At the GGA-PBEsol level, AlCr4W [F-43m, No. 216] shows a density of states within about 0.4 eV of the Fermi level of 0.683 states/eV per atom. According to SevenNet-l3i5 (machine-learned potential), a neutral Ge-on-Ir antisite (site 1 of 3) in Sr2Ir4InGe3 [P-4m2] (30-atom cell, from the pure elements) has a formation energy of 1.00 eV. At the HISS level, a (110)-oriented slab of Ir8Ru (film thickness ~12 Å, {100}-oriented with respect to the parent cubic axes, Ni in place of the outermost Ir) shows a density of states within about 0.2 eV of the Fermi level of 0.711 states/eV per atom. According to HSE, a (11-20)-oriented slab of AuPdSbSn (≈8 Å thick, Sn → Pb substitution at the outermost Sn sites) has a work function of 4.44 eV. According to GGA-PBEsol, Pd(Au) in Au2Ni [I4/mmm, No. 139] (substituted fraction x = 1/18) has a substitution energy of -0.09 eV. In experiments on BaS3 (P21212), the volume is 24.16 Å³/atom (diffraction). According to r²SCAN, BaS3 [Aea2, No. 41] has a volume of 28.6 Å³/atom. At the GGA-PBEsol level, a (110)-oriented slab of CuTi4Zn (≈10 Å thick, Cu → Ni substitution at the outermost Cu sites) (remark: doubtful: the cells may be in different spin or electronic states, so their differences needn't come from the stated change) shows a work function of 4.03 eV. At the WC level, Co2Ni4Pt(100) [Imm2, No. 44] (6.3 Å thick film) shows a work function of 4.39 eV.